According to DFT-HSE06, GePN3 (space group P21) has a volume of 12.0 Å³ per atom.
According to r²SCAN0, BaCu2SnS4 (space group P3121) has a volume of 23.2 Å³ per atom.
According to DFT-PBEsol, SrNi2As2 (space group I4/mmm) has a volume of 17.1 Å³ per atom.
According to r²SCAN+rVV10, Zr3Cu2O (space group P4132) has a volume of 15.3 Å³ per atom.
At the r²SCAN+rVV10 level, Cd4Te3S (space group Pmm2) shows a volume of 31.9 Å³ per atom.
According to r²SCANh, AgGaGeSe4 (space group I-4) has a volume of 25.4 Å³ per atom.
At the DFT-r2SCAN level, Hf2MoSi2 (space group P4/mbm) shows a volume of 16.6 Å³ per atom.
According to r²SCANh, AgAlSnS4 (space group I-4) has a volume of 24.1 Å³ per atom.
According to r²SCAN+rVV10, NdRh6Sb4 (space group P-6m2) has a volume of 18.1 Å³ per atom.
At the DFT-r2SCAN level, Nb2Cr2C3 (space group R-3m) shows a volume of 11.3 Å³ per atom.
According to DFT-r2SCAN, Ni(BF4)F (space group C2/c) has a volume of 11.5 Å³ per atom.
According to r²SCAN+rVV10, PuBi2 (space group Cmcm) has a volume of 29.6 Å³ per atom.
At the DFT-r2SCAN level, Mg2CdSe3 (space group Cmc21) shows a volume of 27.0 Å³ per atom.
At the DFT-HSE06 level, Ag2HgO2 (space group P43212) shows a volume of 17.3 Å³ per atom. Experimentally, it has a volume of 16.05 Å³/atom (diffraction).
At the r²SCAN+rVV10 level, YSb3Se6 (space group P21/m) (spin-restricted) shows a volume of 28.6 Å³ per atom.
At the DFT-r2SCAN level, Ti3GeN (space group Cmcm) shows a volume of 13.4 Å³ per atom.
At the DFT-r2SCAN level, SrNiIn4 (space group Cmcm) shows a volume of 23.5 Å³ per atom.
According to DFT-PBEsol, L12 Pt3Pb has a volume of 16.8 Å³ per atom. As measured, it has a volume of 16.71 Å³/atom (diffraction).
According to r²SCAN+rVV10, PbGa2Te2Se2 (space group Cccm) has a volume of 29.1 Å³ per atom.
At the DFT-r2SCAN level, Hf2SnN MAX phase (space group P63/mmc) shows a volume of 16.6 Å³ per atom.
At the DFT-r2SCAN level, infinite-layer SrFeO2 (space group P4/mmm) shows a volume of 13.7 Å³ per atom. Experiment gives it a volume of 13.84 Å³/atom (diffraction).
According to DFT-r2SCAN, wurtzite-stannite Ag2ZnGeS4 has a volume of 21.5 Å³ per atom.
According to DFT-r2SCAN, Nb3Cr3N (space group Fd-3m) has a volume of 13.4 Å³ per atom.
At the rev-vdW-DF2 level, Y3Ag (space group Pnma) shows a volume of 28.2 Å³ per atom.